First-principles data

Sr2TlTaO6 [No. 12] by WC → calculated smallest direct gap 2.410 eV
Ga5Al3Sb4As4 [No. 38] by PET-OMAD-S (machine-learned potential) → bulk modulus 55 GPa
Cs2MoOF5 [I4mm] by PBEsol → mean electron mass 4.96 m_e
Ba2ZrPdO6 [No. 225] by r²SCAN → energy of formation -2.67 eV/atom
CaPtCu2 [No. 160] by PET-OMat-S (machine-learned potential) → lowest optical phonon at the zone centre (negative if imaginary) 66.92 cm⁻¹
NiZnTe [No. 216] by WC (remark: without LO-TO splitting) → top optical phonon 169 cm-1
MgZn3Se4 [No. 160], on the lattice of CdZn3Se4 by HSE06 → calculated smallest direct gap 2.386 eV
MoVS3Te [P3m1] by rVV10 → lowest optical phonon at the zone centre (negative if imaginary) 24.30 cm⁻¹
TiHf2Ga [P4/mmm] by PET-OMat-S (machine-learned potential) → lowest optical phonon at the zone centre (negative if imaginary) 125.6 cm⁻¹
Ti3Os [No. 71] by PBEsol (remark: without LO-TO splitting) → top optical phonon 291 cm-1
Ga3NPSb [No. 156] by MACE-MPA-0 (machine-learned potential) → bulk modulus 58 GPa
AlInSi2O7 [No. 5] by HSE06 → calculated band gap 5.43 eV
LaPtP [No. 194] by PBEsol → elastic constant C33 155.6 GPa, elastic constant C44 46.20 GPa, Drude plasma energy (mean over directions) 2.614 eV, Drude plasma energy (in the basal plane) 2.958 eV, Drude plasma energy (along c) 1.732 eV, resistivity times mean free path, ρλ (mean over directions) 31.38 10⁻¹⁶ Ω m²
Si3Ge2Sn [I-4m2], -1.2% uniaxial strain along [001] by HSE06 → volume 22.9 Å³/atom
Pt2AgAu [P2/m], +2% biaxial strain in the (001) plane, other dimensions held by r²SCAN → mean distance to the nearest neighbour 2.859 Å, shortest distance from Ag to its first shell of neighbours 2.859 Å, longest distance from Ag to its first shell of neighbours 2.896 Å
Li2CaBr4 [No. 12] by PBEsol → transverse speed of sound in a polycrystal 1.387 km/s, elastic Debye temperature 152.1 K
Cd4HgS5 [No. 82] by r²SCAN → mean electron mass 0.13 m_e
Bi2ScAlO6 [No. 146] by PBEsol → mean electronic relative permittivity 6.247, long-wavelength refractive index (mean over directions) 2.499, birefringence (extraordinary less ordinary index) -0.072
Mn2CoSn [No. 216], +1.2% uniaxial strain along [111] by r²SCAN → lowest optical phonon at the zone centre (negative if imaginary) 131.7 cm⁻¹
BaSrCdAs2 [No. 36], on the lattice of BaSrMgAs2 by DD-PBE0 → calculated smallest direct gap 1.108 eV
V3Zn6Al2Ga [No. 12], at 6 GPa by HISS → volume 13.2 Å³/atom
Ir by r²SCAN → density of states within about 0.2 eV of the Fermi level 0.878 states/eV per atom, mean Fermi velocity 8.159 10⁵ m/s, Drude plasma energy (mean over directions) 10.78 eV, resistivity times mean free path, ρλ (mean over directions) 3.738 10⁻¹⁶ Ω m²; vs measured: Ir (Fm-3m): product of resistivity and mean free path = 3.8 10⁻¹⁶ Ω m² (film, 295 K, by Fuchs' model, Fuchs-Sondheimer fit of resistivity against thickness)
Zr3V2Zn [P4/mmm] by BEEF-vdW (remark: not the ground state; doubtful; without LO-TO splitting) → top optical phonon 219 cm-1
Ga2AlPAs2 [No. 119], +1.6% biaxial strain in the (001) plane, other dimensions held by HSE06 → calculated band gap 1.93 eV
Ta2CoRu5 [I4/mmm], at 3 GPa by HSE06 → calculated band gap 0.00 eV
Cu2Ta3 [No. 164] by LDA (remark: doubtful: it includes the strain energy of another functional's geometry) → energy of formation 0.46 eV/atom
CaRuSi2 [No. 123] by HSE12+SOC → calculated band gap 0.00 eV
Ga6Se5S [P3m1] by MACE-MPA-0+D3(BJ) (machine-learned potential) → lowest optical phonon at the zone centre (negative if imaginary) 18.65 cm⁻¹
PdS2Cl6 [No. 2], at 4 GPa by HSE06+D3 → longest distance from Cl to its first shell of neighbours 2.288 Å, change in volume -18.90 %
CuSiP2 [No. 122] by PBEsol → lowest optical phonon at the zone centre (negative if imaginary) 97.37 cm⁻¹
Li5VO5 [No. 12] by vdW-DF2 (remark: doubtful) → hole mass (harmonic mean over directions) 1.649 m_e
BaCaGeBi [No. 47] by r²SCAN (remark: without LO-TO splitting) → top optical phonon 155 cm-1